DFT results

compound; symmetry; system; theory; remark; result; experimental value
ordered TiGeSe0.5S0.5; P4mm; neutral interstitial H, 24-atom cell; LDA; -; greatest distance moved by any host atom 0.276 Å; -
AuPdZn2; Fm-3m; (110) surface, 8.8 Å film; LDA; doubtful: it includes the strain energy of another functional's geometry; surface formation energy 1.7 J/m²; -
MgHg2Zn3S6; Cm; Cu substituting for Zn (site 3 of 3), 1 in 6; r2SCAN; -; substitution energy 1.9 eV; -
c-Hf3N4; -; -; r2SCAN; -; a-axis lattice constant 6.684 Å; a = 6.701 Å (powder X-ray diffraction)
ordered Mg0.5Zn0.5GeO3; R3; -; rigid-ion Morse (force field); -; "elastic tensor component C44 59.90 GPa; polycrystalline Poisson's ratio ν (Hill average) 0.295; longitudinal sound speed in the polycrystalline material 7.431 km/s; isotropic aggregate V_S 4.003 km/s; Debye characteristic temperature from elastic data 621.2 K"; -
zinc-blende ZnS; F-43m; -; Stillinger-Weber (force field); -; average volume per atom 20 Å^3/atom; volume = 19.84 Å³/atom (diffraction)
B2Ba2CaO6(100) slab; C2/m; 12.6 Å film; PBEsol; -; "mean nearest-neighbor separation 1.719 Å; height difference between the highest and lowest nuclei in the film 12.22 Å; minimum distance between any two atoms 1.355 Å"; -
Mo2TaW(010) slab; Cmm2; 4.6 Å film; PBE; -; electron work function 4.5 eV; -
Al2CoRu; P4/mmm; -; PBEsol; -; "a-axis lattice constant 2.910 Å; c 5.801 Å; mass density 7.234 g cm⁻³; mean nearest-neighbor separation 2.503 Å; minimum distance between any two atoms 2.489 Å"; -
NbSSe3W; P3m1; -; vdW-DF-C09; doubtful; density of states within about 0.4 eV of the Fermi energy 0.396 states/eV per atom; -
NbO8Si2Y; I-4; P-for-O substitution (site 1 of 2), 1 in 16; HSE06@PBE; -; "computed widest DOS gap near the Fermi level E_F 1.449 eV; computed gap between the highest occupied and lowest unoccupied levels 1.154 eV; total spin magnetic moment of the cell 1 μ_B; maximum site-projected spin moment 0.567 μ_B"; -
ordered In0.2Al0.2Ga0.6Sb; Pm; -; PBEsol; doubtful: the k-mesh, or the interpolation on it, may be too coarse; "a-axis lattice constant 7.565 Å; lattice parameter b 4.421 Å; c 18.10 Å; conventional-cell β 97.78 deg"; -
Mo2O9W; Cmmm; -; r2SCAN; doubtful: the cell and its end members may not have kept one structure; mixing enthalpy with respect to P6/mmm WO3 and P6/mmm MoO3 0.942 meV per atom; -
ordered Si0.5Ge0.5; Pmma; As-for-Ge substitution (next to 2 Ge and 2 Si), 1 in 16; PBEsol; doubtful: it includes the strain energy of another functional's geometry; substitution energy 0.5 eV; -
Nb6CN2; P312; -; optB88-vdW; -; E_f -1.0 eV/atom; -
ZrTiS4; P21/m; -; r2SCAN; doubtful: it includes the strain energy of another functional's geometry; E_f -1.5 eV/atom; -
ordered Sn0.375Si0.625; R3; -; optB86b-vdW; -; computed electronic band gap 0.0 eV; -
ordered In0.5Ga0.5AlO3; R3; -; r2SCAN; doubtful: it includes the strain energy of another functional's geometry; mixing enthalpy with respect to R3c InAlO3 and R3c GaAlO3 17.84 meV per atom; -
C3NbTa2(001) slab; I4/mmm; 13.4 Å film; PW91; -; electron work function 3.6 eV; -
FeNi(110) slab; P4/mmm; 6.9 Å film; PBEsol; -; magnetic moment 1.7 μB per atom; -
MnB2; P6/mmm; neutral B interstitial, 24-atom cell, B-rich; PBEsol; -; formation energy E_f 4.0 eV; -
Al3InAsSb3; R3m; -; PBEsol; -; E_f -0.1 eV/atom; -
ordered GeSb2Se1.5Te2.5; Cm; 2D slab, 1 layer; LDA; doubtful: it includes the strain energy of another functional's geometry; E_f -0.1 eV/atom; -
AgCl3Li2(010) slab; Immm; 5.2 Å film; PBE; -; computed lowest direct bandgap 3.235 eV; -
3R-S2W; -; 2D slab, 3 layers; PBE+D3(BJ); -; cleavage energy 0.6 J/m²; -
InTe(101) slab; I4/mcm; 8.1 Å film; LDA; -; computed lowest direct bandgap 0.507 eV; bulk InTe (tetragonal TlSe-type, I4/mcm): band gap = 0.4 eV (77 K, scanning tunnelling spectroscopy)
ordered Ga1.5Al1.5PN2; Cm; Sb-for-P substitution (next to 3 Al and 1 Ga), 1 in 6; PBEsol; -; "a-axis lattice constant 5.848 Å; lattice parameter b 10.26 Å; c 5.476 Å; mean dopant–neighbour distance over the 4 closest atoms 2.533 Å; volumetric strain based on volume per atom 2.054 %"; -
BaS2Te; P-421m; -; PBEsol; -; E_f -1.1 eV/atom; -
HfSiTa(110) slab; Fmmm; 6.7 Å film; PBE; -; "mean nearest-neighbor separation 2.655 Å; height difference between the highest and lowest nuclei in the film 5.474 Å; minimum distance between any two atoms 2.581 Å"; -
SnCN2H5I3; Amm2; -; PBEsol+D3; -; average volume per atom 20 Å^3/atom; volume = 21.13 Å³/atom (340 K, diffraction)
BrCl5K6; P2/m; -; MACE-MPA-0 (machine-learned potential); -; frequency of the lowest Γ-point optical mode (negative values denote imaginary frequencies) 54.32 cm⁻¹; -
TaNbRu2; P4/mmm; -; PET-MAD-S 1.6 (machine-learned potential); -; bulk modulus B 194 GPa; -